Computed values

NiAs-type aluminum arsenide, -2.4% biaxial strain in the (0001) plane / r²SCAN / lattice strain perpendicular to the (0001) planes: 1.875 %
Sn2SSeTe2 in No. 160 / r2SCAN+rVV10 (remark: doubtful: it includes the strain energy of another functional's geometry) / ΔHf: 0.0 eV per atom
ordered Ga0.5Al0.5Sb in No. 160, at 1 GPa / r²SCAN / volume: 29 Å3/atom
LaSn2Sb in No. 123 / r²SCAN / a: 4.679 angstrom / cell length c: 5.118 angstrom / crystal density: 7.380 g/cm^3 / mean nearest-neighbour (NN) spacing: 3.309 angstrom
CdBe2Zn2Se5 in No. 160 / r2SCAN+SOC / computed direct gap Eg,dir: 1.830 eV
Cs2BaZn2Se3S in No. 8 / r2SCAN+rVV10 / electron effective mass m*: 0.29 m₀
KRb2Nb3O9 in P3m1 / r2SCANh / computed E_gap: 3.7 eV
LiAg3TiSeS3 in No. 160 / r²SCAN / average high-frequency dielectric constant: 5.508 / n∞ (orientational average): 2.347
silica in No. 182, +2.4% uniaxial strain along [0001] / HSE06+BSE / Eb (lowest direct exciton): 1.341 eV / refractive index at 589 nm including excitonic effects: 1.509; vs experiment: unstrained SiO2 (amorphous): refractive index 1.45 (infrared); unstrained SiO2 (α-quartz, P3121): exciton binding energy 0.6 eV (single crystal, approximate, absorption edge minus first exciton peak)
Ba3SrZnAu in No. 25 / AM05 (remark: doubtful: it includes the strain energy of another functional's geometry) / Sr4ZnAu–Ba4ZnAu mixing energy (P4/mmm endmembers as reference): -1.546 meV/atom
YHgO6I in No. 149, on the lattice of AcHgO6I / r²SCAN / static k value: 63
lithium orthoniobate in No. 139, +0.75% biaxial strain in the (110) plane / r2SCAN+D3(BJ)-ATM / computed direct gap Eg,dir: 1.661 eV
L12 Fe3Ge, +1.6% biaxial strain in the (001) plane / SevenNet-l3i5 (machine-learned potential) / volume: 12 Å3/atom; vs experiment: unstrained Fe3Ge (P63/mmc): volume 12.21 Å³/atom (diffraction)
CrRh3 in Pm-3m / PBEsol+DMFT / largest persistent d-electron local moment in the paramagnet: 1.959 μ_B / maximum equal-time d-shell moment: 2.814 μ_B / quasiparticle mass enhancement: 2.859
Rb3NbO4 in Imm2 / r²SCAN / ΔHf: -2.3 eV per atom
ZnHfN2 in I41/amd / PBEsol / wavenumber of the lowest-lying optical phonon at the Brillouin zone centre (negative if imaginary): -91.66 cm^-1 / average high-frequency dielectric constant: 9.560 / n∞ (orientational average): 3.092
BaZn2 in No. 191 / HSE06 / volume: 30 Å3/atom
Na2ZnHfSeS3 in Cm / MS-B86bl / harmonic average of the effective mass of holes over crystal directions: 1.441 m₀
SrRuRhP2 in No. 119 / HSE06 (remark: without LO-TO splitting) / highest phonon wavenumber at q = 0 (without LO–TO splitting): 413 cm^-1
HfCdGa2 in No. 123 / PBEsol / volume: 18 Å3/atom
SnGe2SSeTe in No. 8 / HSE06 (remark: doubtful: it relaxed to a cell whose proportions differ from the given one's by over 8%) / volume: 27 Å3/atom
GeSnS2Se2 in No. 8 / HISS / computed E_gap: 1.3 eV
Zr6MoSn in No. 200 / HSE06 (remark: without LO-TO splitting) / highest phonon wavenumber at q = 0 (without LO–TO splitting): 199 cm^-1
Cu3AgCl4 in No. 121 / PBEsol / computed direct gap Eg,dir: 0.396 eV
ZrSi3C4 in No. 160 / rev-vdW-DF2 (remark: doubtful: it includes the strain energy of another functional's geometry) / ΔHf: -0.1 eV per atom
Sc4CO in P2/m / PBEsol (remark: doubtful: the cells may differ in a second way, such as a distortion that only some of them made, so their differences needn't come from the stated change) / DOS within ~0.2 eV of EF: 0.962 states/eV per atom / intraband plasma frequency ωp (isotropic average): 2.948 eV / orientation-averaged ρλ product: 14.33 10⁻¹⁶ Ω m²
MgSc3Fe2 in P4/mmm / r²SCAN (remark: doubtful: the cells may be in different spin or electronic states, so their differences needn't come from the stated change) / a: 3.149 angstrom
AgZnInS3 in No. 8 / r²SCAN / a: 13.31 angstrom / lattice parameter b: 3.960 angstrom / cell length c: 5.755 angstrom / crystal density: 4.663 g/cm^3 / mean nearest-neighbour (NN) spacing: 2.382 angstrom / S–neighbour distance averaged over the 4 closest atoms: 2.460 angstrom
Sn4C3Ge in No. 121 / PBEsol / volume: 19 Å3/atom
MgTiN2 in No. 166 / PBEsol / G_VRH: 164.8 GPa / VRH-averaged elastic modulus E: 393.6 GPa / elastic stiffness constant C11: 484.0 GPa / elastic stiffness constant C12: 105.1 GPa / elastic stiffness constant C13: 81.91 GPa
strontium aluminate in No. 62 / rigid-ion Morse (force field) / volume: 10 Å3/atom; vs experiment: SrAl2O4 (P21): volume 13.71 Å³/atom (diffraction)
AsSeI in No. 156 / PET-OMat-S+D3(BJ) (machine-learned potential) / G_VRH: 13.85 GPa / VRH-averaged elastic modulus E: 35.05 GPa / elastic stiffness constant C11: 67.73 GPa / elastic stiffness constant C12: 21.48 GPa / elastic stiffness constant C13: 9.22 GPa / elastic stiffness constant C33: 30.33 GPa